Computed values

Task: estimate the PBE+D3 result for silicon hexaboride (#221) (remark: D3 may have made this false).
Answer: V/N 9.8 Å³/atom
Experiment gives it a volume of 10.06 Å³/atom (diffraction).

Q: What does DFT-r2SCAN give for pyrite-type nickel disulfide (#205)?
A: The enthalpy of formation is -0.43 eV per atom.
Measurements on NiS2 (Pa-3) find a formation enthalpy of -0.4315 eV/atom (298 K).

Q: What does PBEsol-1/2 give for In2Na2SiS6 (#9) (single point on the r2SCAN geometry)?
A: The calculated VBM–CBM gap is 3.66 eV.
In experiments on it, the band gap is 3.27 eV (monoclinic).

Q: What does B3LYP give for cubic perovskite barium zirconate?
A: The elastic stiffness coefficient c33 is 298 GPa, the elastic stiffness coefficient c44 is 91.0 GPa and the elastic stiffness coefficient c66 is 91.0 GPa.

Q: What does revPBE give for HgGdCsSe3 (#63)?
A: The calculated VBM–CBM gap is 1.29 eV.
Measurements on it find a band gap of 2.53 eV (orthorhombic, single crystal, (001) face).

Task: estimate the r²SCANh result for Ce15B8N25 (R-3c).
Answer: length of lattice vector a 14.233 Å and c 20.905 Å
Experimentally, it has a = 14.5, c = 21.155 Å (diffraction).

Q: What does vdW-DF2 give for FeSi-type osmium monosilicide (#198)?
A: The V/N is 15.0 Å³/atom.
Experiment gives OsSi (P213) a volume of 13.22 Å³/atom (diffraction).

Q: What does revPBE+D3 give for Ti4O7 (P-1)?
A: The spin moment of titanium is 0.28 μB.

Q: What does vdW-DF3-opt2 give for thorium oxyselenide (#129)?
A: The enthalpy of formation is -3.08 eV per atom.

Task: estimate the SCAN result for corundum-type V2O3 (R-3c).
Answer: aggregate shear modulus 101 GPa, orientation-averaged Young's modulus 262 GPa, polycrystalline Poisson's ratio ν 0.299, elastic stiffness coefficient c11 333 GPa, elastic stiffness coefficient c12 139 GPa and elastic stiffness coefficient c13 166 GPa
Experimentally, it has a shear modulus of 80.18 GPa (α-Al2O3 type (trigonal), single crystal, 273 K, Hill average, ultrasonic pulse), a Poisson's ratio of 0.294 (α-Al2O3 type (trigonal), single crystal, 298 K, Hill average, ultrasonic pulse), a C11 of 216 GPa (trigonal, single crystal, 293 K, ultrasonic), a C12 of 71 GPa (trigonal, single crystal, 293 K, ultrasonic) and a C13 of 150 GPa (high-temperature metallic phase, 273 K).

Task: estimate the MS2 result for CeOs4P12 (Im-3).
Answer: V/N 15.3 Å³/atom

Q: What does vdW-DF3-opt2, Reuss's bound, as under hydrostatic pressure give for sphene (calcium titanium silicate) (#15)?
A: The bulk elastic modulus is 125 GPa.
In experiments on it, the bulk modulus is 131.4 GPa (titanite structure, A2/a, isothermal, high-pressure phase, fit to data above 3.6 GPa, K' fixed at 4, high-pressure X-ray diffraction).

Q: What does revPBE+D3 give for carlinite (thallium(I) sulfide)?
A: The V/N is 29.1 Å³/atom.
As measured, it has a volume of 28.71 Å³/atom (diffraction).

Task: estimate the HSE06+D3 result for NaCl-type terbium nitride.
Answer: bulk elastic modulus 185 GPa
Measurements on it find a bulk modulus of 176 GPa (high-pressure X-ray powder diffraction to 43 GPa).

Task: estimate the r²SCAN+rVV10, corrected for spin-orbit coupling result for palladium iodate (#61).
Answer: enthalpy of formation -0.34 eV per atom

Q: What does revPBE+D3 give for AuTeI (#14)?
A: The V/N is 29.9 Å³/atom.
In experiments on AuTeI (P21/c), the volume is 32.36 Å³/atom (diffraction).

Q: What does r²SCAN+D4 give for terbium vanadate (#141)?
A: The bulk elastic modulus is 145 GPa.
In the lab, TbVO4 (I41/amd) shows a bulk modulus of 122 GPa (zircon, powder, 300 K, high-pressure synchrotron XRD).

Q: What does rev-vdW-DF2 give for galena (lead sulfide) (#225)?
A: The enthalpy of formation is -0.60 eV per atom.
In experiments on PbS (Fm-3m), the formation enthalpy is -100.4 kJ/mol (298 K).

Q: What does r²SCAN+D3 give for SnBaS2 (#14)?
A: The length of lattice vector a is 6.104 Å, the unit-cell parameter b is 12.172 Å, the c is 6.265 Å and the unit-cell angle β is 97.08 degrees.
In the lab, it shows a = 6.092, b = 12.162, c = 6.246 Å (monoclinic, P21/c setting, powder XRD, on the paper's own axes).

Q: What does optB88-vdW give for bct indium?
A: The elastic stiffness coefficient c33 is 37.9 GPa, the elastic stiffness coefficient c44 is 4.8 GPa and the elastic stiffness coefficient c66 is 3.7 GPa.
In experiments on it, the C33 is 44.4 GPa (single crystal, 293 K), the C44 is 6.51 GPa (single crystal, 300 K) and the C66 is 11.9 GPa (bct, single crystal, 300 K).

Task: estimate the vdW-DF3-opt2 result for Mg2Si (Fm-3m).
Answer: longitudinal wave velocity v_l 7.62 km/s, shear-wave speed 4.79 km/s and Θ_D 568 K
When it is measured, the Debye temperature is 578 K (from elastic constants, from measured elastic constants).

Task: estimate the CAM-B3LYP result for boron carbide (#8) (single point on the r2SCAN geometry).
Answer: calculated VBM–CBM gap 6.69 eV
Experiment gives B4C (rhombohedral, R-3m) a band gap of 2.1 eV (298 K, listed as direct).

Task: estimate the DFT-PBEsol result for BaH2 (Pnma).
Answer: V/N 17.5 Å³/atom
Measurements on it find a volume of 18.54 Å³/atom (diffraction).

Q: What does DFT-r2SCAN give for rock-salt AgCl (Fm-3m)?
A: The length of lattice vector a is 5.546 Å.
Measurements on it find a = 5.549 Å (chlorargyrite).